DFT results

We ran PET-MAD-S 1.6 (machine-learned potential) on Hg3Zn2Se5 (Cm) and found that its shear modulus (Hill average) is 18.34 GPa, its Young's modulus (Hill average) is 49.19 GPa, its Poisson's ratio (Hill average) is 0.341, its longitudinal speed of sound in a polycrystal is 3.289 km/s, its transverse speed of sound in a polycrystal is 1.617 km/s and its elastic Debye temperature is 180.9 K.
We ran HSE06 on MgSn2Se3 (C2/m) (chemically ordered, Imm2) and found that its volume is 25.2 Å³/atom.
When Pt2NiAgTi8 (P2/m) is calculated with PBEsol, the mean distance from the Ti site to its 12 nearest neighbours is 2.794 Å.
We ran r2SCAN on MgCN2 (R-3m) (ε_[0001] = -3%, uniaxial) and found that its hole mass (harmonic mean over directions) is 1.151 m_e, its energy relative to the unstrained cell is 11.24 meV/atom and its uniaxial stress, positive in tension is -10.83 GPa.
We ran optPBE-vdW on MgAl2PbO6 (R3) and found that its formation energy is -2.50 eV/atom.
We ran HSE06 on IrPtCu2Al2 (Fmm2) and found that its volume is 14.5 Å³/atom.
When V2RhCo (P4/mmm) (on the lattice of V2RhPt) is calculated with HSE06, the computed band gap is 0.00 eV.
When VRuCoPt (Pmmm) is calculated with PBEsol (remark: without LO-TO splitting), the highest zone-center phonon is 251 cm-1.
We ran PET-OMat-S+D3(BJ) (machine-learned potential) on ZrSiS (P4/nmm) ((110) plane strained biaxially by -2%) and found that its volume is 16.0 Å³/atom. When unstrained ZrSiS (P4/nmm) is measured, the volume is 16.95 Å³/atom (diffraction).
We ran PBEsol on Co2Al5 (P63/mmc) ((11-20) plane strained biaxially by +0.8%) and found that its density of states within about 0.4 eV of the Fermi level is 0.287 states/eV per atom, its energy relative to the unstrained cell is 1.442 meV/atom and its mean in-plane stress, positive in tension is 2.134 GPa.
We ran HISS on C4H16Cl4FeN2 (P21/c) (at 2 GPa) and found that its computed band gap is 5.10 eV.
When 6R-TaS2 (shear strain of +3.6% between the [11-20] and [0001] directions) is calculated with rev-vdW-DF2, the density of states within about 0.2 eV of the Fermi level is 0.577 states/eV per atom, the energy relative to the unstrained cell is 1.320 meV/atom and the shear stress is 0.617 GPa.
We ran LDA on RuPtPdNi5 (P4/mmm) and found that its volume is 11.6 Å³/atom.
We ran PET-MAD-S 1.6+D3(BJ) (machine-learned potential) on CFN (P4/nmm) (remark: without LO-TO splitting) and found that its highest zone-center phonon is 2417 cm-1.
When RbLiPtF6 (P-31c) is calculated with r2SCAN, the volume is 16.5 Å³/atom.
When RuRhCo2Al4 (I4/mmm) ((001) plane strained biaxially by +1.5%) is calculated with PBEsol, the volume is 12.5 Å³/atom.